C12H25Cl3CuN4 (R3): calculated and measured properties

Volume
- calculated, r2SCAN+rVV10: 8.47 Å³/atom
- expt.: 8.82 Å³/atom (293 K, diffraction)